DFT results

Formula, Space group, measured, Theory, Bulk modulus B [GPa]
zinc-blende GeC, "F-43m, no. 216", -, DFT (LDA), 197
Cd3ZnTeSe3, "R3m, no. 160", -, Stillinger-Weber (force field), 55
Hf2Zr2Ni7Ge6, "Fmmm, no. 69", -, SevenNet-l3i5 (machine-learned potential), 162
Sc8YGaN10, "P2/m, no. 10", -, PET-MAD-S 1.6 (machine-learned potential), 194
InGaBP3, P3m1, -, DFT (PBEsol), 88
SnCaZn2Hf4O12, "Immm, no. 71", -, SevenNet-l3i5 (machine-learned potential), 175
CdGeCl6, "R3, no. 146", -, PBE+D3(BJ), 15
In3Ga3SbAs5, "Cm, no. 8", -, DFT (PBEsol), 58
ZrTiNO, R3m, -, SevenNet-0 (machine-learned potential), 213
PbZnSSe, "P3m1, no. 156", -, MACE-MPA-0+D3(BJ) (machine-learned potential), 20
In3AsP2, "Cmc21, no. 36", -, PET-OMAD-S (machine-learned potential), 61
α-PbO, -, "bulk modulus 23.1 GPa (powder, high-pressure X-ray diffraction)", PET-OMat-S+D3(BJ) (machine-learned potential), 29
Cs6Cl5Br, "Cmmm, no. 65", -, DFT (PBEsol), 18
MgO, -, bulk modulus 164 GPa, DFT (PBEsol), 151
SrCaPt6O8, Pm-3, -, MACE-MPA-0 (machine-learned potential), 182
InGaSeTe, "Cm, no. 8", -, PET-OMat-S+D3(BJ) (machine-learned potential), 26
Mg2Zn2Te3Se, "R3m, no. 160", -, MACE-MPA-0 (machine-learned potential), 41
YSc2N3, "P-3m1, no. 164", -, PET-OMat-S (machine-learned potential), 176
As2Sb2SeS2Te3, "P-1, no. 2", -, PET-OMat-S+D3(BJ) (machine-learned potential), 32
rock-salt ScC, "Fm-3m, no. 225", -, r2SCAN+D3(BJ), 165
AlB3N2P2, Cm, -, PET-OMAD-S+D3(BJ) (machine-learned potential), 67
MgCd2Cl6, "P-31m, no. 162", -, vdW-DF-C09, 26
Hf3Ti2N5, Immm, -, PET-OMAD-S (machine-learned potential), 268
HfTiN2, P4/nmm, -, PET-OMAD-S (machine-learned potential), 247